Simulation summary

- monoclinic IrTiBr6 [C2/c, monoclinic]: PBE+D3(BJ) average volume per atom 26.5 Å^3/atom
- wurtzite InP [P63mc]: GFN1-xTB (tight binding) average volume per atom 26.7 Å^3/atom [experiment: InP (F-43m): volume = 25.41 Å³/atom (diffraction)]
- vacancy-ordered double perovskite HfCs2I6: DFT (PBE) (remark: doubtful) average volume per atom 48.1 Å^3/atom [experiment: volume = 43.46 Å³/atom (diffraction)]
- tetragonal VRuSi4 [P4/mmm, tetragonal]: DFT (r2SCAN) average volume per atom 14.6 Å^3/atom
- rock-salt InSb: DFT (r2SCAN) average volume per atom 28.2 Å^3/atom [experiment: InSb (F-43m): volume = 33.85 Å³/atom (diffraction)]
- trigonal Zn2Cd3MgS6 [P3m1, trigonal], (0001) plane strained biaxially by +1%: PET-OMat-S+D3(BJ) (machine-learned potential) average volume per atom 23.0 Å^3/atom
- cubic Rh4CuZnO8 [F-43m, cubic]: DFT (PBE) average volume per atom 11.4 Å^3/atom
- monoclinic ordered Ge0.125Si0.875 [Cm, monoclinic], under 2 GPa: PET-MAD-S 1.6 (machine-learned potential) average volume per atom 20.0 Å^3/atom
- hexagonal InSe [P63/mmc, hexagonal]: PBE+D3(BJ) average volume per atom 25.0 Å^3/atom
- cubic P2O3 [Fd-3m, cubic]: rev-vdW-DF2 average volume per atom 16.6 Å^3/atom [experiment: P2O3 (P21/m): volume = 16.60 Å³/atom (diffraction)]
- Hf2N2O [I4/mmm]: SevenNet-0 (machine-learned potential) average volume per atom 17.4 Å^3/atom
- orthorhombic ordered Zr0.5Ti0.5Si [Pmn21, orthorhombic], (001) plane strained biaxially by +0.5%: DFT (PBE) average volume per atom 16.5 Å^3/atom
- orthorhombic Zn2LiNa3S4 [Imm2, orthorhombic], under 5 GPa: SevenNet-0 (machine-learned potential) average volume per atom 17.8 Å^3/atom
- rhombohedral Ti8C5 [R-3m, rhombohedral]: DFT (PBEsol) average volume per atom 12.1 Å^3/atom
- rhombohedral AlGaAsSb [R3m, rhombohedral]: PBE+D4 average volume per atom 26.1 Å^3/atom
- tetragonal ordered Ti0.5Zr0.5N [P4/mmm, tetragonal], under 8 GPa: DFT (r2SCAN) average volume per atom 10.7 Å^3/atom